crystal	symmetry	theory	cell volume per atom [Å³ per atom]	experimental value
BaZnPF	P4/nmm	HSE06+D3	20	volume = 20.42 Å³/atom (293 K, diffraction)
Ti2WGa	Fm-3m	r²SCAN	16	-
ilmenite-type lithium tantalate	-	r2SCAN+U	11	LiTaO3 (R3c): volume = 10.56 Å³/atom (diffraction)
Sc2ZrAg2Cd	P4/mmm	r²SCAN	21	-
CrB31N32	Imm2	r2SCAN+rVV10	9	-
TiMoAl6	P4/mmm	PBEsol	15	-
Ca3MgO4	Cmmm	r²SCAN	13	-
orthorhombic germanium monosulfide	-	rev-vdW-DF2	21	volume = 20.54 Å³/atom (diffraction)